Simulation summary

According to r2SCAN meta-GGA, zinc-blende boron nitride ((001) biaxial strain, ε∥ = -2.4%, ε⊥ = 0) has a theoretical direct band gap of 9.677 eV. Measurements on BN (hexagonal (layered), P63/mmc) find a smallest direct gap of 6.42 eV (film, 300 K, photocurrent excitation spectroscopy).
At the DFT (PBE) level, YScAl2N4 in Pmm2 (-0.75% biaxial strain in the (100) plane) shows an effective mass of electrons of 0.36 m_0.